First-principles data

r2SCAN+rVV10 run on Cd3Se2S (101) (space group Cc) finished: specific surface energy = 0.51 J/m2
HSE run on Mg2NbN3 (space group C2/c) finished: calculated minimum vertical gap between the valence and conduction bands = 3.01 eV, calculated E_g (with SOC) = 2.30 eV
r²SCAN run on Li2Mg3Si2 (space group R-3m) finished: net spin moment = 0.00 μB/atom
r2SCAN+U run on Ni2HfO4 (space group Fd-3m) finished: bulk modulus B = 184 GPa
r2SCAN+U run on Dy3CoO6 (space group Cmc21) finished: modulus of elasticity in shear = 58 GPa, Young's modulus = 155 GPa
r²SCAN run on GaTh5Se4 (space group I4/m) finished: net spin moment = 0.00 μB/atom
vdW-DF-cx run on Ge3As2Se6 (space group R-3m) finished: cell volume per atom = 22.1 Å3/atom
r²SCAN run on NiAs-type NiSb finished: density = 8.75 g/cm^3, energy relative to the most stable decomposition products = -76 meV atom⁻¹, cohesive energy of the solid = 3.85 eV atom⁻¹, DOS at the Fermi level = 0.43 per eV per atom [measured: density = 8.23 g/cm³ (breithauptite, specific gravity)]
HSE run on KSi2O3N (space group P6322) finished: calculated minimum vertical gap between the valence and conduction bands = 5.68 eV
r²SCAN run on La2RuN3 (space group Immm), (101) surface finished: specific surface energy = 1.32 J/m2
r2SCAN+rVV10 run on SiAsTe3 (space group R-3), (0001) surface finished: ionization potential = 4.99 eV
r²SCAN run on Ba3Al2Ge2 (space group Immm) finished: density = 4.51 g/cm^3, energy relative to the most stable decomposition products = -22 meV atom⁻¹, cohesive energy of the solid = 3.59 eV atom⁻¹, DOS at the Fermi level = 0.37 per eV per atom
derived from diffusion Monte Carlo on cohesion (with LDA's fixed nodes) and from the RPA on formation and cohesion (on r2SCAN's orbitals) run on Li3N (space group P6/mmm) finished: RPA underbinding in the cohesive energy = 0.13 eV atom⁻¹
r²SCAN run on Y4Ni3C5 (101) (space group C2/m), treated as non-magnetic finished: work function = 3.93 eV
r²SCAN run on Pr2Co3RuGe4 (space group P-4m2) (remark: 4f moments left out) finished: net spin moment = 0.00 μB/atom
r²SCAN run on YAu3Ga2 (211) (space group Pnma) finished: work function = 4.30 eV
r2SCAN+rVV10 run on SiAs4S8 (space group F-43m) finished: E_f = -0.23 eV atom⁻¹
r²SCAN run on Ga2Si2O7 (space group C2/c) finished: E_f = -2.57 eV atom⁻¹
HSE run on Tl2MoF5 (space group C2/c) finished: calculated minimum vertical gap between the valence and conduction bands = 2.70 eV, density = 6.50 g/cm^3, energy relative to the most stable decomposition products = -24 meV atom⁻¹
r²SCAN run on MgBe2Se3 (space group Cmc21) finished: density = 3.89 g/cm^3, energy relative to the most stable decomposition products = 34 meV atom⁻¹, cohesive energy of the solid = 3.90 eV atom⁻¹
r²SCAN run on Ti4Co4Si7 (space group I4/mmm) finished: bulk modulus B = 199 GPa
derived from r2SCAN and from the RPA on formation and cohesion (on r2SCAN's orbitals) run on HfNb5C6 (space group C2/m) finished: absolute difference between the RPA and DFT formation energies = 0.022 eV atom⁻¹
PBEsol+DMFT at 600 K with a fixed double counting, paramagnetic run on Ru3Si (space group P4/mmm) finished: paramagnetic DMFT band gap = 0.0 eV, effective mass enhancement from dynamical mean-field theory = 1.18, DMFT-calculated electronic heat capacity coefficient per f.u. = 7.6 mJ/(mol K²), instantaneous local moment from dynamical mean-field theory = 1.616 μB, DMFT persistent local moment = 0.16 μB
r²SCAN run on Al2(SeO4)3 (space group R-3) finished: net spin moment = 0.00 μB/atom
r²SCAN run on FeCoGe2 (space group P21) finished: modulus of elasticity in shear = 84 GPa, Young's modulus = 211 GPa
r²SCAN run on NiVO4 (space group C2/c) finished: net spin moment = 0.00 μB/atom
r2SCAN+U run on Ag2MnF6 (space group P-3) finished: cell volume per atom = 13.1 Å3/atom
r²SCAN run on Ho2Cu2Sn (space group Cmmm) finished: E_f = -0.52 eV atom⁻¹
spin-polarised G0W0 from HSE06 run on ilmenite-type MnGeO3 (space group R-3), start: HSE06 finished: separation between the conduction band edge and the lowest unoccupied d level in G₀W₀ starting from HSE06 = 2.51 eV
HSE run on orthorhombic BaF2 (space group Pnma) finished: calculated E_gap = 9.12 eV [measured: BaF2 (Fm-3m): band gap = 10.6 eV (probably a direct gap, at 298 K, by two-photon absorption)]
r²SCAN run on TiGa6 (space group P63/mmc), (0001) surface finished: specific surface energy = 0.89 J/m2
r²SCAN run on Er4AgAl12 (space group Im-3m) finished: E_f = -0.43 eV atom⁻¹